First-principles data

compound  space group  system  theory  remark  result  experiment
Cr2WB3  Amm2  -  SevenNet-0 (machine-learned potential)  -  volume per atom 9.2 Å^3/atom  -
TaNbSi2  Pmm2  -  AM05  doubtful: it includes the strain energy of another functional's geometry  formation enthalpy -0.42 eV atom⁻¹  -
R-Nb2O5  C2/m  -  LDA  -  formation enthalpy -2.93 eV atom⁻¹  Nb2O5 (monoclinic): formation enthalpy = -1897 kJ/mol (298 K)
Ti3HfO8  C2/m  biaxial ε_∥ = +1%, (100) plane  GFN1-xTB (tight binding)  -  calculated E_g 1.38 eV  -
TiHfSr2O6  Amm2  under biaxial strain of +3% in the (001) plane, other dimensions fixed  r2SCAN  doubtful  hole conductivity effective mass (directional harmonic mean) 1.484 m_e  -
GeSi3O8  P321  12% unlike-species pairs, P321 ordering  r²SCAN+D3(BJ)  doubtful: it includes the strain energy of another functional's geometry  formation enthalpy -2.71 eV atom⁻¹  -
niobyl phosphate (NbPO5)  P4/nmm  initial structure: P4/n  rSCAN  -  calculated E_g 3.71 eV  -
calcium boride (CaB6)  Pm-3m  -  r2SCAN  without LO-TO splitting  ω_max(Γ) 1280 cm-1  highest zone-centre phonon = 1291 cm⁻¹ (13 K, Raman scattering)
Ga8Se7S  P3m1  at 1.5 GPa  PBE0@PBE  -  calculated minimum direct band gap 2.160 eV  -
Y2CH2  I-4m2  -  PBE0  -  calculated E_g 1.72 eV  -
AgCrSeTe  R3m  -1.5% biaxial strain in the (0001) plane  LDA  doubtful: it includes the strain energy of another functional's geometry  strain energy per atom -2.355 meV/atom  -
Sc3Al2N5  C2/m  -  r2SCAN  -  electron effective mass 0.35 m_e  -
Mo2NbTaC2  P3m1  30% unlike-species pairs, P3m1 ordering  PBE  -  calculated E_g 0.00 eV  -
Pb4SSe3  Pmmm  -  revPBE  doubtful  hole conductivity effective mass (directional harmonic mean) 0.119 m_e  -
Pb2ZrRuO6  Pmm2  -  vdW-DF-cx  doubtful: it includes the strain energy of another functional's geometry  formation enthalpy -1.98 eV atom⁻¹  -
SiO2  P6322  -1.2% biaxial strain in the (10-10) plane  non-SCC DFTB (tight binding)  -  volume per atom 14.5 Å^3/atom  unstrained SiO2 (P3121): volume = 12.56 Å³/atom (diffraction)